DFT results

r2SCAN+rVV10 run on K3SeS2 (P31m) finished: average volume per atom = 31.0 Å³/atom
r²SCAN run on YC7I2 (C2/m) finished: average volume per atom = 17.8 Å³/atom
r2SCAN+D4 run on (POBr3)(P4O9) (Cm) finished: average volume per atom = 18.4 Å³/atom
r²SCAN run on NaZnZr2F11 (C2/m) finished: average volume per atom = 14.2 Å³/atom; vs experiment: volume 13.96 Å³/atom (293 K, diffraction)